Computed values

* Li4MoO5 (space group P21/c), temperature: 300: Boltzmann equation in PET-MAD, on a structure that the potential relaxed and DFT didn't 4ph share of the total scattering rate of heat-carrying phonons at 300 K (phonon BTE with an ML potential) 13.2 %, MFP below which phonons contribute 50% of κ_lat at 300 K (ML potential, BTE) 13.6 nm, 300 K lattice thermal conductivity (LTC) along a from the Peierls–Boltzmann equation using a machine-learned potential 2.02 W m⁻¹ K⁻¹, bb component of the lattice thermal conductivity tensor at 300 K (BTE with MLIP force constants) 3.01 W m⁻¹ K⁻¹, MLIP-based BTE lattice thermal conductivity along c at 300 K 2.63 W m⁻¹ K⁻¹
* Nd3YN4 (space group I-43m), temperature: 300: Boltzmann equation in PET-OMat, on a structure that the potential relaxed and DFT didn't 4ph share of the total scattering rate of heat-carrying phonons at 300 K (phonon BTE with an ML potential) 18.7 %, MFP below which phonons contribute 50% of κ_lat at 300 K (ML potential, BTE) 4.5 nm, 300 K lattice thermal conductivity (LTC) along a from the Peierls–Boltzmann equation using a machine-learned potential 3.03 W m⁻¹ K⁻¹, bb component of the lattice thermal conductivity tensor at 300 K (BTE with MLIP force constants) 3.03 W m⁻¹ K⁻¹, MLIP-based BTE lattice thermal conductivity along c at 300 K 3.03 W m⁻¹ K⁻¹
* YZr6Ni7In3Bi4 (space group R3, rhombohedral), temperature: 300: Boltzmann equation in PET-MAD, on a structure that the potential relaxed and DFT didn't 4ph share of the total scattering rate of heat-carrying phonons at 300 K (phonon BTE with an ML potential) 3.2 %, MFP below which phonons contribute 50% of κ_lat at 300 K (ML potential, BTE) 72.7 nm, 300 K lattice thermal conductivity (LTC) along a from the Peierls–Boltzmann equation using a machine-learned potential 5.25 W m⁻¹ K⁻¹, bb component of the lattice thermal conductivity tensor at 300 K (BTE with MLIP force constants) 5.25 W m⁻¹ K⁻¹, MLIP-based BTE lattice thermal conductivity along c at 300 K 5.52 W m⁻¹ K⁻¹
* Lu13Y6N19 (space group R-3, rhombohedral), temperature: 300, grain: 50: Boltzmann equation in PET-MAD, on a structure that the potential relaxed and DFT didn't 4ph share of the total scattering rate of heat-carrying phonons at 300 K (phonon BTE with an ML potential) 5.0 %, MFP below which phonons contribute 50% of κ_lat at 300 K (ML potential, BTE) 137.3 nm, 300 K lattice thermal conductivity (LTC) along a from the Peierls–Boltzmann equation using a machine-learned potential 10.88 W m⁻¹ K⁻¹, bb component of the lattice thermal conductivity tensor at 300 K (BTE with MLIP force constants) 10.88 W m⁻¹ K⁻¹, MLIP-based BTE lattice thermal conductivity along c at 300 K 11.30 W m⁻¹ K⁻¹, direction-averaged κL for 50 nm grains at 300 K from the phonon BTE with an MLIP 4.05 W m⁻¹ K⁻¹
* K3AgBa4Hf4Nb4O24 (space group P-43m, cubic), temperature: 300: Boltzmann equation in PET-MAD, on a structure that the potential relaxed and DFT didn't 4ph share of the total scattering rate of heat-carrying phonons at 300 K (phonon BTE with an ML potential) 9.6 %, MFP below which phonons contribute 50% of κ_lat at 300 K (ML potential, BTE) 5.0 nm, 300 K lattice thermal conductivity (LTC) along a from the Peierls–Boltzmann equation using a machine-learned potential 3.59 W m⁻¹ K⁻¹, bb component of the lattice thermal conductivity tensor at 300 K (BTE with MLIP force constants) 3.59 W m⁻¹ K⁻¹, MLIP-based BTE lattice thermal conductivity along c at 300 K 3.59 W m⁻¹ K⁻¹
* MgCdS2 (space group P-4m2), temperature: 300: Boltzmann equation in PET-MAD, on a structure that the potential relaxed and DFT didn't 4ph share of the total scattering rate of heat-carrying phonons at 300 K (phonon BTE with an ML potential) 15.0 %, MFP below which phonons contribute 50% of κ_lat at 300 K (ML potential, BTE) 35.5 nm, 300 K lattice thermal conductivity (LTC) along a from the Peierls–Boltzmann equation using a machine-learned potential 9.69 W m⁻¹ K⁻¹, bb component of the lattice thermal conductivity tensor at 300 K (BTE with MLIP force constants) 9.69 W m⁻¹ K⁻¹, MLIP-based BTE lattice thermal conductivity along c at 300 K 4.57 W m⁻¹ K⁻¹
* NaBiTe2 (space group Fd-3m, cubic), temperature: 300: Boltzmann equation in PET-MAD, on a structure that the potential relaxed and DFT didn't 4ph share of the total scattering rate of heat-carrying phonons at 300 K (phonon BTE with an ML potential) 12.3 %, MFP below which phonons contribute 50% of κ_lat at 300 K (ML potential, BTE) 12.5 nm, 300 K lattice thermal conductivity (LTC) along a from the Peierls–Boltzmann equation using a machine-learned potential 0.89 W m⁻¹ K⁻¹, bb component of the lattice thermal conductivity tensor at 300 K (BTE with MLIP force constants) 0.89 W m⁻¹ K⁻¹, MLIP-based BTE lattice thermal conductivity along c at 300 K 0.89 W m⁻¹ K⁻¹; vs measured: NaBiTe2 (alloy, Fm-3m): thermal conductivity = 0.64 W/(m K) (300 K)